Computed values

| crystal | space group | system | theory | theoretical lowest direct band-gap energy E_dir [eV] | measured |
|---|---|---|---|---|---|
| SrTe | P6₃/mmc, no. 194 | at 3 GPa | DD-r²SCANH | 3.291 | SrTe (Fm-3m) at ambient pressure: smallest direct gap = 3.6 eV (optical spectroscopy) |